DFT results

orthorhombic stannous telluride (SnTe) [Pnma], under uniaxial strain of +1% in the [010] direction by rev-vdW-DF2 → volume 32.2 Å³/atom [observed: unstrained SnTe (Fm-3m): volume 31.45 Å³/atom (diffraction)]
tetragonal Mg$_{3}$MnNi$_{2}$ [P4/mmm] by GGA-PBEsol (remark: not the ground state) → magnetic moment 0.00 μB/atom
orthorhombic AuBa [Pnma], under uniaxial strain of -0.75% in the [010] direction by GGA-PBEsol → volume 31.7 Å³/atom [observed: unstrained AuBa (Pnma): volume 32.83 Å³/atom (diffraction)]
triclinic C$_{6}$H$_{6}$BIO$_{2}$ [P$\bar{1}$], at a pressure of 0.5 GPa by r²SCAN → CBM effective mass 1.84 mₑ
triclinic C$_{26}$H$_{17}$F$_{2}$NO$_{4}$ [P$\bar{1}$], at a pressure of 4 GPa by rVV10 → lowest ω$_{opt}$(Γ) (< 0 if imaginary) 37.38 cm⁻¹
Li2CaAsP [Fmm2], I4mm order by r²SCAN → volume 18.0 Å³/atom
tetragonal AuLu$_{2}$Ni$_{8}$Zn [P$\bar{4}$m2] by PET-OMat-S (machine-learned potential) (remark: without LO-TO splitting) → maximum zone-center phonon frequency (no LO-TO splitting) 336 cm⁻¹
YAlN2 [C2/m] by DFT-LDA → CBM effective mass 0.33 mₑ